DFT results

r2SCAN+rVV10 run on WReSeTe₃ (No. 156) (remark: doubtful: it includes the strain energy of another functional's geometry) finished: heat of formation = -0.02 eV atom⁻¹
HSE06@PBE run on CuPt-ordered GaAlAs2 (R3m), -3% uniaxial strain along [1-100] finished: calculated smallest direct gap = 1.278 eV
SCAN run on cubic perovskite BaPbO₃ finished: mean density of states in a window of roughly ±0.2 eV centred on EF = 0.116 states/eV per atom
r2SCAN run on ZrMo₂O₈, free-standing 2D crystal (remark: doubtful) finished: harmonic average of the effective mass of holes over crystal directions = 6.022 m_e
GFN1-xTB (tight binding) run on 2H-WS2 (P63/mmc), -1.5% uniaxial strain along [11-20] (remark: doubtful: it relaxed to a cell whose proportions differ from the given one's by over 8%; without LO-TO splitting) finished: top zone-centre optical mode = 453 cm⁻¹ [measured: WS2 (P63/mmc): highest zone-centre phonon = 438 cm⁻¹ (at 300 K, by infrared reflectance, on a pressed pellet)]
PBE run on Mg₄ZrN₄ (No. 215) (remark: without LO-TO splitting) finished: top zone-centre optical mode = 646 cm⁻¹
PBE+U run on EuGa₂Te₄ (No. 66) finished: average volume per atom = 33.9 A^3/atom
PBEsol run on ScTe (No. 194), ε = +3% along [0001], all other strain components zero finished: calculated band gap = 0.00 eV
PBE run on rutile-type NiF₂ finished: K0 = 111 GPa [measured: bulk modulus = 119.7 GPa (single crystal, Voigt-Reuss-Hill average of measured single-crystal constants)]
PET-OMat-S (machine-learned potential) run on ScBN2 (P-3m1) (remark: without LO-TO splitting) finished: top zone-centre optical mode = 746 cm⁻¹
r2SCAN run on hcp In finished: mean density of states in a window of roughly ±0.4 eV centred on EF = 0.466 states/eV per atom
GW (G0W0 from PBE) run on Al₂O₃ (No. 148), -4.5% isotropic strain within the (0001) plane finished: calculated band gap = 9.21 eV [measured: unstrained Al2O3 (α, R-3c): band gap = 8.8 eV (direct)]
PBE run on LiCaMg2 (P4/mmm), +3.6% biaxial strain in the (001) plane, other dimensions held finished: mean density of states in a window of roughly ±0.2 eV centred on EF = 0.579 states/eV per atom, average in-plane normal stress (+ tensile, − compressive) = 1.739 GPa
PBEsol run on Co₂FeAl (No. 63) finished: mean density of states in a window of roughly ±0.4 eV centred on EF = 0.495 states/eV per atom, spin polarisation in the vicinity of the Fermi level = -4.58 %, maximum atom-resolved spin moment = 2.723 Bohr magnetons [measured: CoFe0.5Al0.5 (Pm-3m): ordered moment = 2.68 μB (film, 10 nm, for Fe, 300 K, XMCD sum rules)]
PBEsol run on Fe₅Co₃Pt₂ (No. 123) finished: heat of formation = -0.08 eV atom⁻¹
GW (G0W0 from PBE) run on FeB₂ (No. 62), -1% isotropic strain within the (010) plane finished: calculated band gap = 0.49 eV
vdW-DF-cx run on MgIr₂Si (No. 225) finished: frequency of the lowest Γ-point optical mode (negative values denote imaginary frequencies) = 156.2 cm⁻¹
PBEsol run on HfSi (No. 65) finished: mean density of states in a window of roughly ±0.2 eV centred on EF = 0.416 states/eV per atom
GW (G0W0 from LDA) run on B1 ZnO, -2% isotropic strain within the (111) plane finished: calculated band gap = 2.42 eV [measured: unstrained ZnO (P63mc): band gap = 3.4 eV (298 K)]
GW (G0W0 from PBE) run on ordered Hf₀.₇₅Zr₀.₂₅O₂ (No. 111) finished: calculated smallest direct gap = 6.176 eV
LDA run on ordered AlAs₀.₇₅Sb₀.₂₅ (No. 8) finished: frequency of the lowest Γ-point optical mode (negative values denote imaginary frequencies) = 61.71 cm⁻¹
rSCAN run on Ti (Im-3m) finished: average volume per atom = 17.1 A^3/atom [measured: volume = 17.68 Å³/atom (298 K, diffraction)]
PBEsol run on ordered CoGe₀.₄Si₀.₆ (No. 123), +0.75% isotropic strain within the (001) plane finished: net magnetic moment μ = 0.26 Bohr magnetons per atom
revPBE run on CrTaC₂ (No. 123) finished: average volume per atom = 10.5 A^3/atom
rSCAN run on CoS (P63/mmc), at 2 GPa finished: mean density of states in a window of roughly ±0.2 eV centred on EF = 0.639 states/eV per atom
PBE+U run on TlS₂VO₈ (No. 2) finished: average volume per atom = 15.5 A^3/atom
LAK run on WGeSi (I4mm), +1.5% biaxial strain in the (100) plane finished: calculated band gap = 0.00 eV
PBE run on Pb2ZrTiO6 (P4/mmm) (remark: doubtful) finished: CBM effective mass = 0.77 m_e
rev-vdW-DF2 run on CaF2 (Fm-3m) finished: average volume per atom = 13.7 A^3/atom [measured: volume = 13.50 Å³/atom (100 K, diffraction)]
PBEsol run on LiBiHf₂O₆ (No. 121) (remark: doubtful) finished: harmonic average of the effective mass of holes over crystal directions = 1.341 m_e
PBE run on W3Pt (Pm-3m) finished: C44 = 184.7 GPa, Hill-averaged Poisson ratio = 0.321, longitudinal wave velocity of the polycrystalline aggregate = 4.862 km s⁻¹, vt (polycrystal) = 2.495 km s⁻¹, Debye temperature ΘD from the average sound velocity = 331.1 K
PBE+D3 run on Cd2ZnSTe2 (Imm2), +2% biaxial strain in the (001) plane finished: E_strained − E_unstrained = 2.964 meV atom⁻¹, average in-plane normal stress (+ tensile, − compressive) = 0.886 GPa